{"formula": "half-Heusler TiPtSn", "sg": "F-43m", "xc": "PET-OMAD-S (machine-learned potential)", "mean atomic volume [Å3/atom]": 19, "measured": "volume 19.48 Å³/atom (diffraction)"}
{"formula": "Na2HgO2", "sg": "I4/mmm", "xc": "LDA", "mean atomic volume [Å3/atom]": 14, "measured": "volume 15.58 Å³/atom (diffraction)"}